First-principles data

crystal & symmetry & system & experiment & functional & remark & volume [Å³ per atom] \\
\hline
Cl6 In1 Li1 Na2 & #146 & - & - & PET-MAD-S 1.6 (machine-learned potential) & - & 25.1 \\
PdGe (palladium monogermanide) & #129 & - & PdGe (Pnma): volume = 15.75 Å³/atom (diffraction) & DFT (PBEsol) & - & 15.4 \\
Ga1 In1 O8 Sb2 & #2 & - & - & DFT-LDA & - & 11.6 \\
SnPbSi4C2Ge4 & Cm & - & - & DFT (PBEsol) & doubtful: it relaxed to a cell whose proportions differ from the given one's by over 8% & 19.8 \\
Hf3 Te2 & #139 & - & - & optB88-vdW & - & 25.2 \\
Al1 B4 N5 & #82 & +3% (001) biaxial strain & - & PET-MAD-S 1.6 (machine-learned potential) & - & 6.9 \\
Fe2 Mg1 O3 & #12 & - & - & DFT (r2SCAN) & not the ground state & 9.7 \\
double perovskite Ba2ScTaO6 & Fm-3m & - & - & DFT-LDA & - & 13.5 \\
Ti5Mo & P-3m1 & - & - & DFT-LDA & - & 15.5 \\
Cu1 Sn1 Y1 & #186 & - & - & HISS+SOC & - & 21.5 \\
Ag1 Cu1 In2 S3 Se1 & #1 & - & - & hybrid DFT (HSE06) & - & 23.9 \\
orthorhombic iron disulphide & - & +1.5% (001) biaxial strain & unstrained FeS2 (Pnnm): volume = 13.61 Å³/atom (diffraction) & WC & - & 13.5 \\
Al1 Nb1 W1 & #42 & - & - & DFT (PBEsol) & - & 16.2 \\
TiV2Ru & Immm & - & - & hybrid DFT (HSE06) & - & 13.7 \\
Ag2 Mg1 S1 Se3 Si1 & #8 & - & - & BLYP & - & 26.3 \\
In2GaAlSb3As & P1 & - & - & rev-vdW-DF2 & - & 31.4 \\